Computed values

As₂GeTe₄ (R3̄m) / DFT (LDA) / lowest optical phonon at the zone centre (negative if imaginary): -32.12 cm⁻¹
Ag₂HgSnTe₄ (I4̄2m) / r²SCAN+rVV10 / volume: 33 Å³/atom
HfIrCu (Cmcm) / DFT-r2SCAN (remark: without LO-TO splitting) / top optical phonon: 232 cm-1
Ag₃O₄Sb (P4̄3n), +1% uniaxial strain along [110] / PET-OMat-S (machine-learned potential) / volume: 16 Å³/atom
Zn4IrCu (I4/mmm) / PET-OMat-S (machine-learned potential) / bulk modulus: 99 GPa
AuPSr₂ (Fm3̄m) / DFT-HSE06 / calculated band gap: 1.0 eV
BrCl₅MnRb₂ (I4mm) / PBEsol+DMFT / largest lasting moment of a d shell in the paramagnet: 3.280 μB / largest instantaneous moment of a d shell: 3.489 μB
As₇Ga₅In₂ (R3m) / HSEsol / volume: 24 Å³/atom
GaScTa (P4/nmm) / DFT (LDA) (remark: doubtful) / density of states within about 0.2 eV of the Fermi level: 0.649 states/eV per atom
chalcopyrite silver indium diselenide, -4.5% uniaxial strain along [110], other dimensions held / DFT-HSE06 / calculated band gap: 1.0 eV; vs experimental value: unstrained AgInSe2 (chalcopyrite, I-42d): band gap = 1.24 eV
YAgSSe (R-3m) / optB88-vdW / volume: 24 Å³/atom
Ag₂Ca₃Zn (P4/mmm) / DFT-PBEsol / phonon-limited resistivity at 300 K: 17 μΩ cm
tetragonal yttrium disilicide, +3% biaxial strain in the (110) plane / PET-OMat-S (machine-learned potential) / lowest optical phonon at the zone centre (negative if imaginary): 82.78 cm⁻¹
PtGaSi (P4/nmm) / DFT-r2SCAN / phonon-limited resistivity at 300 K: 18 μΩ cm
rhombohedral tungsten disulphide / r²SCAN+D3(BJ) / lowest optical phonon at the zone centre (negative if imaginary): 299.8 cm⁻¹ / mean lattice thermal conductivity at 300 K: 132.4 W/(m K) / lattice thermal conductivity across the c axis at 300 K: 196.7 W/(m K) / mean lattice thermal conductivity at 300 K with a single isotope of each element: 183.7 W/(m K); vs experimental value: WS2 (P63/mmc): thermal conductivity = 53 W/(m K) (bilayer), thermal conductivity = 124 W/(m K) (in the basal plane, 295 K)
ZnO (zinc(II) oxide) (P6₃mc), -0.5% biaxial strain in the (11-20) plane / DFT-PBEsol / calculated band gap: 0.6 eV; vs experimental value: unstrained ZnO (phase not stated): band gap = 3.35 eV (bulk literature value)
Sc3AgGa2 (P4/mmm) / DFT-r2SCAN / density of states within about 0.2 eV of the Fermi level: 0.681 states/eV per atom
FeIr₂Rh (I4̄m2), at 4 GPa / PBEsol+DMFT / largest lasting moment of a d shell in the paramagnet: 1.788 μB / largest instantaneous moment of a d shell: 2.409 μB / mass enhancement of the quasiparticles: 2.507
Cd₂PbSTe₂ (P3m1) / HISS / calculated smallest direct gap: 1.321 eV
AsCaFMgO₄ (C2/c), at 4 GPa / DFT-r2SCAN / lowest optical phonon at the zone centre (negative if imaginary): 54.27 cm⁻¹ / mean electronic relative permittivity: 2.845 / long-wavelength refractive index (mean over directions): 1.687; vs experimental value: AsCaFMgO4 (tilasite, C2/c) at ambient pressure: refractive index = 1.66 (single crystal, at 589 nm, single listed index)
ZrGeO₄ (zirconium germanate) (Cmmm) / WC / hole mass (harmonic mean over directions): 1.709 m_e
MgZrNi2 (Fm-3m) / r²SCAN-L / energy of formation: -0.3 eV/atom
NbPd₆Sn (P4/mmm) / MACE-MPA-0 (machine-learned potential) / energy of formation: -0.5 eV/atom
M-type lutetium tantalate (C2/c), -2.4% biaxial strain in the (001) plane, other dimensions held / HSE06+BSE (remark: doubtful) / binding energy of the lowest direct exciton: 0.651 eV / energy of the lowest bright exciton: 5.318 eV / refractive index at 589 nm with excitons: 2.208